crystal & space group & case & method & remark & result & expt. \\
\hline
Mg3 O8 V2 & Cmce, no. 64 & - & the study of doping limits (r2SCAN, against HSE06's band edges) & - & E_CBM − E_pin for n-type doping 0.41 eV; p-type doping limit relative to the valence band maximum 1.48 eV & - \\
Pt3 Se8 Ta2 & Pbam, no. 55 & neutral V_Se, μ_Se at the Se-rich limit & r2SCAN+rVV10 & - & E_form 2.4 eV & - \\
Hf7 Mn1 O16 Sr1 & P1, no. 1 & - & PBE0 & - & theoretical band gap 5.8 eV & - \\
Ca1 In1 La1 & P63/mmc, no. 194 & (10-13) surface plane & DFT-r2SCAN & - & surface formation energy 0.9 J/m2 & - \\
Bi3OSe3 & P63/m & (10-11) surface & r2SCAN+rVV10 & - & surface formation energy 0.3 J/m2 & - \\
BeZnSi2P4 & I-4 & - & DFT-HSE06 & - & E_f -0.4 eV/atom & - \\
N4 Sc2 Zr3 & Immm, no. 71 & - & DFT-r2SCAN & - & D_calc 5.89 g/cm3; ΔE vs. competing phases 48 meV/atom; energy of cohesion 6.76 eV/atom; density of states at the Fermi energy 0.25 per eV per atom & - \\
Ca2 Cd1 P2 & Cmc21, no. 36 & - & DFT-r2SCAN & - & average volume per atom 24 Å³/atom & volume = 23.95 Å³/atom (296 K, diffraction) \\
Ba1 Ni2 P2 & I4/mmm, no. 139 & (105) surface plane, spin-paired calculation & DFT-r2SCAN & - & work function Φ 2.8 eV & - \\
EuGe2-type CaSi2 & P-3m1 & (01-11) surface & BEEF-vdW, on RPBE's structures & - & H adsorption energy (BEEF-vdW) -0.35 eV; CO adsorption energy (BEEF-vdW) -0.47 eV; ΔE_H* − ΔE_CO* (BEEF-vdW) 0.12 eV & - \\
Li4 Mn3 O16 Ti5 & P21, no. 4 & - & r2SCAN+U & - & magnetic moment per atom 0.0 μB per atom & - \\
Sb3 Sc1 Te6 & R-3m, no. 166 & - & r2SCAN+rVV10 & - & vacuum potential step across an isolated monolayer 0.00 eV & - \\
Cu2In2TeS3 & C2 & - & DFT-HSE06 & - & magnetic moment per atom 0.0 μB per atom & - \\
Nb3MoRu & Cmcm & - & DFT-r2SCAN & - & compression modulus 227 GPa & - \\
Ga1 Mn6 V5 & Immm, no. 71 & double counting: fixed, kelvin: 600 & r2SCAN+DMFT at 600 K with a fixed double counting, paramagnetic & - & PM-state E_gap (DMFT) 0.0 eV; largest PM-state long-lived site magnetic moment along one axis calculated with DMFT 0.49 μ_B; maximum DMFT instantaneous local moment √⟨m_z²⟩ 1.99 μ_B & - \\
B3 Ca5 N6 & Im-3m, no. 229 & - & DFT-r2SCAN & - & shear modulus 45 GPa; modulus of elasticity in tension 116 GPa & - \\
Al1 Ga1 O3 & R32, no. 155 & - & TASK & - & theoretical direct–fundamental bandgap difference (TASK) 0.16 eV & - \\
C5 Nb5 Ti1 & C2/m, no. 12 & - & DFT-r2SCAN & - & D_calc 7.26 g/cm3; ΔE vs. competing phases 31 meV/atom; energy of cohesion 7.52 eV/atom; density of states at the Fermi energy 0.33 per eV per atom & - \\
Bi5 F7 O4 & Aea2, no. 41 & - & DFT-r2SCAN & - & magnetic moment per atom 0.0 μB per atom & - \\
N1 Ti2 Zn1 & Cmcm, no. 63 & - & DFT-r2SCAN & - & average volume per atom 13 Å³/atom & - \\
Ca2 Cl2 Cu1 O2 & I4/mmm, no. 139 & - & DFT-r2SCAN & - & E_f -2.3 eV/atom & - \\
CuPt-ordered InGaP2 & - & - & DFT-r2SCAN & - & shear modulus 43 GPa; modulus of elasticity in tension 108 GPa & - \\
Ga2 O6 Sr3 & I4/mmm, no. 139 & Na_Sr & r2SCAN, against HSE06's band edges & - & energy separation between the deepest defect level and the nearest band edge 0.59 eV; acceptor ionisation energy (EA − EV) 0.59 eV & - \\
Nb5 Ta4 Ti2 & P-1, no. 2 & (11-2) surface plane & DFT-r2SCAN & - & work function Φ 4.6 eV & - \\
B1 Co1 & Pnma, no. 62 & - & DFT-r2SCAN & another defect is cheaper & minimum site-exchange energy of two unlike atoms 5.18 eV & - \\
As2Te2Se & R-3m & P on Te's site & a hydrogen-like model (on r2SCAN+rVV10's band mass) & a hydrogen-like estimate & energy separation between the deepest defect level and the nearest band edge 0.00 eV; phosphorus acceptor ionization energy 0.00 eV & - \\
double perovskite Ba2CaOsO6 & - & - & DFT-r2SCAN & - & shear modulus 62 GPa; modulus of elasticity in tension 159 GPa & - \\
Si1 Zn1 Zr4 & P4/mcc, no. 124 & (112) surface plane & DFT-r2SCAN & - & work function Φ 3.5 eV & - \\
Sn3SiO5 & P21 & - & DFT-r2SCAN & - & E_f -1.9 eV/atom & - \\
Mg3 Si2 & P4/mbm, no. 127 & H_i & DFT-r2SCAN & - & binding energy for single-H insertion -0.01 eV; effective volume of one added hydrogen atom 1.0 Å3; net cell magnetic moment change ΔM for one added H atom 0.00 μ_B & - \\
Ba1 K2 Sn1 Te4 & I-42m, no. 121 & - & DFT-HSE06 & - & E_f -1.1 eV/atom & - \\
HfZr3O & R-3 & (3-2-12) surface & DFT-r2SCAN & - & surface formation energy 2.0 J/m2 & - \\